Calculated properties

orthorhombic cesium rubidium gold oxide CsRbAu$_{2}$O$_{4}$ [#38] by SevenNet-0 (machine-learned potential) -> volume 24 Å3/atom
orthorhombic magnesium cadmium telluride MgCd$_{2}$Te$_{3}$ [#36], -1.5% axial strain in the [001] direction by PBEsol -> volume 34 Å3/atom
monoclinic RbTlCuAuI$_{4}$ [#5] by rev-vdW-DF2 -> volume 39 Å3/atom
hexagonal Ti$_{3}$C$_{2}$As [#194] by PBEsol -> volume 12 Å3/atom
TiBC [P63/mmc] by PET-OMat-S (machine-learned potential) -> volume 8 Å3/atom
Cs4CuBr3 [Cmmm] by r2SCAN -> volume 49 Å3/atom
orthorhombic Sr$_{2}$Ni$_{4}$Si$_{3}$Ge [#38] by HSE03 -> volume 17 Å3/atom
tetragonal La-Cu compound La$_{3}$Cu [#123] by r²SCAN+D4 -> volume 30 Å3/atom
monoclinic magnesium zinc tungsten oxide MgZn$_{3}$W$_{4}$O$_{16}$ [#3] by r2SCAN -> volume 11 Å3/atom
Si [P21/m] by GFN1-xTB (tight binding) -> volume 23 Å3/atom [measured: Si (Fd-3m): volume 20.02 Å³/atom (298 K, diffraction)]
monoclinic thallium tin magnesium telluride Tl$_{2}$SnMg$_{2}$Te$_{4}$ [#12] by PET-OMAD-S (machine-learned potential) -> volume 32 Å3/atom
tetragonal strontium ruthenium phosphide SrRuP [#129], -2.4% biaxial strain parallel to (001) by SevenNet-0 (machine-learned potential) -> volume 25 Å3/atom
Rh [I4/mmm] by MS-B86bl -> volume 14 Å3/atom [measured: Rh (Fm-3m): volume 13.75 Å³/atom (diffraction)]
CsCl-type CoFe by r²SCAN+rVV10 -> volume 11 Å3/atom [measured: volume 11.66 Å³/atom (diffraction)]
orthorhombic nickel yttrium selenide NiYSe [#38] by rVV10 -> volume 19 Å3/atom
ZrAu2Ga [Fm-3m] by PBEsol -> volume 18 Å3/atom
orthorhombic vanadium disilicide [#63] by HSEsol -> volume 13 Å3/atom [measured: VSi2 (P6422): volume 12.82 Å³/atom (diffraction)]
tetragonal Cs-Mg-Bi compound CsMgBi [#129] by r²SCAN+rVV10 -> volume 38 Å3/atom
trigonal Hf-Ti-Rh compound Hf$_{2}$TiRh$_{9}$ [#164] by GAM -> volume 15 Å3/atom
tetragonal lutetium indium gallium nitride LuInGa$_{2}$N$_{4}$ [#82] by optB88-vdW -> volume 14 Å3/atom
monoclinic Y$_{6}$In$_{3}$PN$_{2}$ [#12] by PET-OMat-S (machine-learned potential) -> volume 23 Å3/atom
MnAu4 [C2/m] by HSE06 (remark: not the ground state) -> volume 17 Å3/atom
orthorhombic Ti$_{2}$NbCoIr$_{2}$Al$_{6}$ [#38] by PBEsol -> volume 14 Å3/atom
hafnon (hafnium silicate), +1.5% axial strain in the [001] direction by PBEsol -> volume 11 Å3/atom [measured: unstrained HfSiO4 (I41/amd): volume 10.73 Å³/atom (diffraction)]